Simulation summary

Compound & Space group & Functional & Remark & Volume [Å³/atom] & lab value \\
\hline
U3PdPt2In3 & P-6 & GGA-PBEsol & - & 20.9 & - \\
Ca$_2$PtPd & Fm$\bar{3}$m & optB88-vdW & - & 21.5 & - \\
hcp Pd & P6$_3$/mmc & SevenNet-0 (machine-learned potential) & - & 15.5 & Pd (Fm-3m): volume 14.75 Å³/atom (diffraction) \\
CsCuF$_3$ & I4/mcm & HSE03 & - & 17.4 & - \\
NiCuTe & P4/nmm & PET-OMat-S (machine-learned potential) & - & 16.2 & - \\
Rh$_3$Sn & Pm$\bar{3}$m & GGA-PBEsol & - & 14.9 & - \\
Mg4Zr3TiO12 & P-1 & HSE & - & 11.0 & - \\
Co$_2$B & I4/mcm & GGA-PBEsol & - & 8.4 & volume 8.85 Å³/atom (diffraction) \\
Hg3Zn3Se4Te2 & Cm & Stillinger-Weber (force field) & - & 27.2 & - \\
Au$_3$Sb$_2$ & R$\bar{3}$m & r²SCAN & - & 22.4 & - \\
cubic CaGeO$_3$ perovskite & - & r²SCAN & - & 10.4 & CaGeO3 (Pnma): volume 10.32 Å³/atom (diffraction) \\
Sc3BiSeS5 & P21/m & GGA-PBEsol & - & 20.8 & - \\
Ru$_6$CoRhAl$_8$ & Cmmm & GGA-PBEsol & - & 12.9 & - \\
TaNb$_2$C$_3$ & P4/nmm & PET-OMAD-S (machine-learned potential) & - & 11.0 & - \\
YbZnSn & P6$_3$mc & r²SCAN & - & 22.8 & volume 23.32 Å³/atom (diffraction) \\
ordered In$_{0.125}$Ga$_{0.375}$Al$_{0.5}$Sb$_{0.125}$As$_{0.875}$ & P1 & HSE & - & 24.3 & - \\
Nb$_4$BC & Fdd2 & GGA-PBEsol & - & 14.1 & - \\
BaGaSnH & P3m1 & GGA-PBEsol & - & 23.2 & - \\
Zr$_3$Ni$_4$Bi$_2$Sb$_2$ & I$\bar{4}$2m & HSE & - & 20.5 & - \\
Si$_4$CGe$_3$ & I$\bar{4}$2m & GGA-PBEsol & - & 17.8 & - \\
Ta$_4$CoSi & I422 & r²SCAN & - & 15.7 & - \\
orthorhombic SrCrMn2F8 & #65 & SevenNet-l3i5 (machine-learned potential) & not the ground state & 15.2 & - \\
SrCu$_2$Si$_2$ & I4/mmm & PET-OMat-S (machine-learned potential) & - & 17.4 & volume 17.64 Å³/atom (diffraction) \\
BeHg$_4$Te$_5$ & Cm & revTPSS & - & 32.9 & - \\